Computed values

[PW91] tetragonal lanthanum vanadate: volume = 15.5 Å³/atom [measured: LaVO4 (P21/c): volume = 13.91 Å³/atom (diffraction)]
[PBE+D3(BJ)] Hf2Sn2Se3S5 in #8: volume = 23.4 Å³/atom
[PBEsol] ordered Cd0.5Hg0.5Te in #115: volume = 34.6 Å³/atom
[PBEsol] Cs3Sn2PbBr9 in #164: volume = 38.9 Å³/atom
[PBEsol] β-tin Si in I41/amd: volume = 15.0 Å³/atom [measured: Si (Fd-3m): volume = 20.02 Å³/atom (300 K, diffraction)]
[LDA] yttrium chloride in #221: volume = 34.0 Å³/atom [measured: YCl3 (C2/m): volume = 31.05 Å³/atom (diffraction)]
[SevenNet-l3i5 (machine-learned potential)] L12 Fe3Pd in Pm-3m: volume = 13.0 Å³/atom [measured: volume = 13.91 Å³/atom (diffraction)]
[PBE] ordered Si0.5Ge2.5N4 in #166: volume = 9.9 Å³/atom